First-principles data

BaYNi4P4 (space group No. 123) by r2SCAN meta-GGA → average volume per atom 16.1 Å³/atom
Pb6MoO6(BO3)2 (space group No. 63) by r²SCAN+rVV10 → average volume per atom 16.1 Å³/atom
Cs2SnCl4 (space group No. 139) by r²SCAN+rVV10 → average volume per atom 37.0 Å³/atom
cubic Laves phase LaAl2 (space group No. 227) by GGA-PBEsol → average volume per atom 21.8 Å³/atom
La3Pd2Al7 (space group No. 166) by GGA-PBEsol → average volume per atom 20.0 Å³/atom
KMn2SbSe (space group C2/m) by r²SCAN+rVV10 → average volume per atom 26.3 Å³/atom
ThHfO4 (space group C2/c) by r2SCAN meta-GGA → average volume per atom 13.6 Å³/atom
Sr2CaMgSn2 (space group No. 115) by r²SCAN+rVV10 → average volume per atom 32.6 Å³/atom
In2UO6 (space group No. 162) by r2SCAN meta-GGA → average volume per atom 13.1 Å³/atom
NaNiGe (space group No. 129) by r2SCAN meta-GGA → average volume per atom 18.3 Å³/atom
Cu4CdSeI4 (space group No. 119) by HSE06+D3 → average volume per atom 26.1 Å³/atom
TiMn (space group No. 221) by r2SCAN meta-GGA → average volume per atom 13.9 Å³/atom
ScRh2Al (space group No. 225) by r2SCAN meta-GGA → average volume per atom 14.8 Å³/atom
Cs2ZrSeCl4 (space group No. 99) by r2SCAN meta-GGA → average volume per atom 36.6 Å³/atom
ScNbAs2 (space group No. 141) by r2SCAN meta-GGA → average volume per atom 19.0 Å³/atom
Na2YInO4 (space group No. 12) by r2SCAN meta-GGA → average volume per atom 13.1 Å³/atom
B1 KF by r²SCAN+rVV10 → average volume per atom 18.4 Å³/atom; vs experiment: volume = 19.11 Å³/atom (diffraction)
Cs2PtI6 (space group No. 139) by r²SCAN+rVV10 → average volume per atom 39.9 Å³/atom; vs experiment: Cs2PtI6 (Fm-3m): volume = 38.59 Å³/atom (diffraction)
TeO2 (space group No. 113) by r²SCAN+D4 → average volume per atom 17.1 Å³/atom; vs experiment: TeO2 (P41212): volume = 14.66 Å³/atom (diffraction)
Ti2TaAgCd (space group No. 107) by r2SCAN meta-GGA → average volume per atom 17.8 Å³/atom
Rb2K2Nb2O7 (space group P-3m1) by r²SCAN+rVV10 → average volume per atom 21.0 Å³/atom
ScNiAs (space group No. 216) by GGA-PBEsol → average volume per atom 15.9 Å³/atom
K5ThP3 (space group C2/m) by r²SCAN+rVV10 → average volume per atom 34.9 Å³/atom
NiRhH2 (space group No. 141) by GGA-PBEsol → average volume per atom 7.2 Å³/atom